{"formula": "BaSrSnBiO6", "sg": "F-43m", "xc": "MACE-MPA-0 (machine-learned potential)", "volume [Å^3/atom]": 15.7}
{"formula": "Sr2ZrTiN4", "sg": "P4mm", "xc": "DFT (PBEsol)", "volume [Å^3/atom]": 15.4}
{"formula": "LiO2Br", "sg": "P42/ncm", "case": "under biaxial strain of -2.4% in the (001) plane", "xc": "rev-vdW-DF2", "volume [Å^3/atom]": 13.9}
{"formula": "Nb3Al4", "sg": "I4/mmm", "xc": "PET-OMAD-S (machine-learned potential)", "volume [Å^3/atom]": 16.7}
{"formula": "Nb2SnO6", "sg": "C2/c", "xc": "r2SCAN meta-GGA", "volume [Å^3/atom]": 13.0, "measured": "volume = 12.87 Å³/atom (diffraction)"}
{"formula": "NiFe2Se4", "sg": "C2/m", "xc": "r2SCAN meta-GGA", "remark": "doubtful", "volume [Å^3/atom]": 17.8}
{"formula": "Ta4VWMn2", "sg": "P4/mmm", "xc": "DFT (PBEsol)", "volume [Å^3/atom]": 15.0}
{"formula": "MnP-type MoAs", "sg": "Pnma", "case": "under biaxial strain of -2% in the (001) plane", "xc": "DFT (PBEsol)", "volume [Å^3/atom]": 15.5}
{"formula": "double perovskite Ba2YNbO6", "xc": "r2SCAN meta-GGA", "volume [Å^3/atom]": 15.1, "measured": "volume = 14.99 Å³/atom (diffraction)"}
{"formula": "Ag2AuGaF6", "sg": "C2/m", "xc": "r2SCAN meta-GGA", "volume [Å^3/atom]": 14.0}
{"formula": "C23H11F5O2S2", "sg": "P-1", "case": "at 2 GPa", "xc": "HSE06+D3(BJ)", "remark": "doubtful: the cell isn't fully relaxed", "volume [Å^3/atom]": 9.6, "measured": "C23H11F5O2S2 (P-1) at ambient pressure: volume = 11.21 Å³/atom (293 K, diffraction)"}
{"formula": "A15 Mo3Pt", "case": "under biaxial strain of -1% in the (001) plane", "xc": "r2SCAN meta-GGA", "volume [Å^3/atom]": 15.3, "measured": "unstrained Mo3Pt (Pm-3n): volume = 15.50 Å³/atom (diffraction)"}
{"formula": "Sn5SiC4", "sg": "Cm", "xc": "CHGNet 0.3.0 (machine-learned potential)", "volume [Å^3/atom]": 18.7}
{"formula": "L12 CrPd3", "xc": "PET-OMat-S (machine-learned potential)", "volume [Å^3/atom]": 14.8}
{"formula": "Na2CuBr4", "sg": "Cmmm", "xc": "DFT (PBEsol)", "volume [Å^3/atom]": 27.4}
{"formula": "BiS2", "sg": "C2/m", "xc": "r2SCAN+D3(BJ)", "volume [Å^3/atom]": 26.7}
{"formula": "Cr4Mn3Ru", "sg": "Pmmm", "xc": "MACE-MPA-0 (machine-learned potential)", "volume [Å^3/atom]": 12.2}
{"formula": "RuMo4Ni", "sg": "P3m1", "xc": "r2SCAN meta-GGA", "volume [Å^3/atom]": 14.7}
{"formula": "In4GaP4Bi", "sg": "R3m", "case": "-2% biaxial strain in the (0001) plane", "xc": "r2SCAN meta-GGA", "volume [Å^3/atom]": 26.2}
{"formula": "BTe3O3F15", "sg": "P63/m", "case": "under biaxial strain of +1.5% in the (0001) plane", "xc": "r2SCAN+D3(BJ)", "volume [Å^3/atom]": 14.6, "measured": "unstrained BTe3O3F15 (P63/m): volume = 15.40 Å³/atom (diffraction)"}
{"formula": "CoCu", "sg": "P-6m2", "case": "at 2 GPa", "xc": "MACE-MPA-0 (machine-learned potential)", "volume [Å^3/atom]": 11.3}
{"formula": "Ca3In2O6", "sg": "I4/mmm", "xc": "HSE06 hybrid DFT", "volume [Å^3/atom]": 14.5}
{"formula": "TiNi6Si", "sg": "P4/mmm", "xc": "rMS-RPBEl", "volume [Å^3/atom]": 11.0}
{"formula": "C2H6Mg", "sg": "P21/c", "xc": "r2SCAN+D3(BJ)", "volume [Å^3/atom]": 8.3}